Calculated properties

## Al₂GaB₃N₃P₃ [P31m, #157]
MACE-MPA-0 (machine-learned potential) results
formation energy: -0.6 eV/atom

## Al₄B₄N₇As [Pm, #6], C_N (site 2 of 7), x_C = 7.14%
DFT-LDA results
remark: doubtful: the k-mesh, or the interpolation on it, may be too coarse
density of states within about 0.4 eV of the Fermi level: 0.038 states/eV per atom

## IrCo(101̄0) [P6₃/mmc, #194], t_film = 4.6 Å
DFT (PBE) results
remark: not the ground state; doubtful
magnetic moment: 1.1 μB/atom

## TiVO₄ [Cmcm, #63]
SevenNet-0 (machine-learned potential) results
elastic Debye temperature: 407.4 K

## TiSeTe [P3m1, #156], nanosheet, 1-layer slab
DFT-LDA results
computed band gap: 0.0 eV

## Ag₂CuSn(100) [Pmn2₁, #31], t_film = 9.2 Å
PBE+rVV10L results
density of states within about 0.2 eV of the Fermi level: 0.269 states/eV per atom

## tantalum pentoxide [Pmmn, #59], N_O (site 3 of 3), x_N = 5%
DFT (PBE) results
remark: doubtful
net spin moment of the cell: 1 μB
largest spin moment on one atom: 0.672 μB

## hexagonal zinc selenide(101̄0), t_film = 10.5 Å
HSE06+D3(BJ) results
electron affinity: 3.6 eV
measured: ZnSe (F-43m): electron affinity 3.9 eV

## GeCSi₆(010) [Cm, #8], t_film = 3.7 Å
DFT (PBE) results
electron affinity: 4.4 eV

## dibasic lead sulfate (Pb₃SO₆) [P2₁/m, #11]
rev-vdW-DF2 results
computed smallest direct gap: 2.913 eV

## GeBiSbTe₄ [Cm, #8]
rev-vdW-DF2 results
lattice constant a: 27.87 Å
lattice constant b: 4.322 Å
lattice constant c: 7.488 Å
density: 6.755 g/cm³
mean distance to the nearest neighbour: 2.989 Å
β of the conventional cell: 95.12 °

## Ba₂RuSnO₆ [P4/mmm, #123], Cr_Sn, 1 of 4 replaced
DFT (PBEsol) results
density of states within about 0.4 eV of the Fermi level: 0.432 states/eV per atom
spin polarisation near the Fermi level: 18.52 %
largest spin moment on one atom: 1.797 μB

## InGa3TeSeS2 [P3m1]
PET-OMAD-S+D3(BJ) (machine-learned potential) results
remark: doubtful: the cell and its end members may not have kept one structure
energy of mixing from In4TeSeS2 and Ga4TeSeS2 in the P3m1 structure: 5.398 meV/atom

## MoSi₃C₄ [Cm, #8]
DFT (PBE) results
lattice constant a: 20.83 Å
lattice constant b: 3.149 Å
lattice constant c: 5.526 Å

## Sn2BiSb3Te8 [Pm]
rev-vdW-DF2 results
mean spacing of the layers: 13.88 Å

## HfNbC2 [Pmmn], neutral Hf vacancy, 32-atom cell
DFT (PBE) results
mean outward shift of the defect site's first shell of neighbours: 0.064 Å
largest shift of a host atom: 0.108 Å

## Mg₃GaAlO₆ [R3m, #160], Cl_O (site 4 of 6), 1 of 24 replaced
hybrid DFT (HSE06) results
computed widest gap near the Fermi level: 2.428 eV
computed gap between filled and empty levels: 0.602 eV
largest spin moment on one atom: 0.070 μB

## ordered In₀.₇₅Ga₀.₂₅N [Pm, #6], Si_N (site 4 of 4), x_Si = 6.25%
DFT-LDA results
lattice constant a: 5.639 Å
lattice constant b: 3.399 Å
lattice constant c: 6.072 Å
mean distance from the doped site to its 4 nearest neighbours: 2.421 Å
change in volume per atom: 3.691 %

## HfZr₂TiN₄ [P2/m, #10], S_N (next to 2 Hf, 1 Ti and 3 Zr), x_S = 6.25%
optB86b-vdW results
density of states within about 0.4 eV of the Fermi level: 0.382 states/eV per atom

## titanium disilicide, slab cut parallel to the (001) plane, approximately 8 Å thick
DFT (PBEsol) results
lattice constant a: 4.726 Å
lattice constant b: 4.726 Å
mean distance to the nearest neighbour: 2.508 Å
height between the outermost atoms: 6.407 Å

## bct indium
PBE+rVV10L results
density of states within about 0.2 eV of the Fermi level: 0.463 states/eV per atom
mean Fermi velocity: 14.39 10⁵ m/s

## LiFeP [P4/nmm, #129], Sb_P, 1 of 8 replaced
SCAN results
remark: doubtful: it includes the strain energy of another functional's geometry
substitution energy: 1.8 eV

## Fe₃CoB₄ [Amm2, #38], Cᵢ⁰, cell size N_atoms = 24
DFT (PBEsol) results
largest shift of a host atom: 0.231 Å

## TiSnS2Se2 [Pm]
PBE+D3(BJ) results
volume: 22 Å³/atom

## monoclinic zirconia(001), t_film = 5.3 Å
PET-OMAD-S (machine-learned potential) results
remark: doubtful: the cells may differ in a second way, such as a distortion that only some of them made, so their differences needn't come from the stated change
surface energy: 1.3 J/m2
measured: ZrO2 (monoclinic, P21/c): mean surface energy 1.9 J/m² (surface enthalpy, derived from experimental data)

## beta-zirconium nitride chloride, nanosheet, 1-layer slab
hybrid DFT (HSE06) results
computed band gap: 2.9 eV
measured: bulk ZrNCl (R-3m): band gap 3.0 eV

## Ru₂GaP [P2₁, #4]
PET-MAD-S 1.6+D3(BJ) (machine-learned potential) results
shear modulus (Hill average): 77.65 GPa
Young's modulus (Hill average): 201.4 GPa
Poisson's ratio (Hill average): 0.297
longitudinal speed of sound in a polycrystal: 5.396 km/s
transverse speed of sound in a polycrystal: 2.898 km/s
elastic Debye temperature: 403.6 K

## Co₂Sb(100) [P4/nmm, #129], t_film = 7.4 Å
PET-OMat-S (machine-learned potential) results
surface energy: 1.2 J/m2

## TiCuAl4 [Amm2], (010) surface, 3.9 Å film
SevenNet-l3i5 (machine-learned potential) results
surface energy: 1.3 J/m2

## NbW₃Se₈ [Pmm2, #25]
GFN1-xTB (tight binding) results
density of states within about 0.4 eV of the Fermi level: 0.304 states/eV per atom

## Ni3Fe, (111) film, about 8 Å thick, with Pd for the outermost Ni
AM05 results
largest spin moment on one atom: 3.029 μB

## tetragonal silver indium sulfide(110), t_film = 6.3 Å
DFT (PBE) results
electron affinity: 4.4 eV